## hexagonal copper(I) fluoride (P6_3mc, No. 186)
LAK results
calculated direct band gap: 0.891 eV

## hexagonal TaW4C5 (P-6m2, No. 187), +4.5% biaxial strain in the (0001) plane, other dimensions held
DFT (PBE) results
density of states N(E) averaged over approximately E_F ± 0.2 eV: 0.290 states/eV per atom

## trigonal YScAlN3 (P3m1, No. 156)
PET-MAD-S 1.6 (machine-learned potential) results
V/N: 11.4 Å³/atom

## trigonal LuScMn2O6 (P-3m1, No. 164)
PET-OMat-S (machine-learned potential) results
V/N: 11.9 Å³/atom

## cubic sodium hexachlorotitanate (Fm-3m, No. 225)
PET-MAD-S 1.6 (machine-learned potential) results
V/N: 24.5 Å³/atom

## orthorhombic ordered Ni2Ge0.5Si0.5 (Pmmn, No. 59), +1.6% uniaxial strain along [010]
DFT (PBE) results
longest Ni–neighbour distance in the first coordination sphere: 2.727 Å
average strain perpendicular to the loading direction: -0.332 %

## trigonal Y3Sc2InSb6 (P3m1, No. 156)
PET-OMAD-S (machine-learned potential) results
B_0: 62 GPa

## CoNi2Ti2As4 (Cmce)
DFT (PBE) results
V/N: 14.5 Å³/atom

## rhombohedral ordered Sn0.2Ge0.4Si0.4 (R3m, No. 160), -1.2% biaxial strain in the (0001) plane
PET-OMAD-S (machine-learned potential) results
V/N: 23.2 Å³/atom

## monoclinic La4N3F3 (P2/m, No. 10), -4.5% biaxial strain in the (001) plane, other dimensions held
DFT (r2SCAN) results
orientationally averaged effective hole mass (harmonic average): 1.017 m_0
strain energy: 49.48 meV/atom
avg. in-plane stress (+ = tension): -11.03 GPa

## orthorhombic silica (Pccn, No. 56)
optB88-vdW results
remark: doubtful
orientationally averaged effective hole mass (harmonic average): 2.198 m_0

## zinc-blende niobium nitride (F-43m, No. 216)
PW91 results
V/N: 13.8 Å³/atom
observed: NbN (Fm-3m): volume 10.52 Å³/atom (diffraction)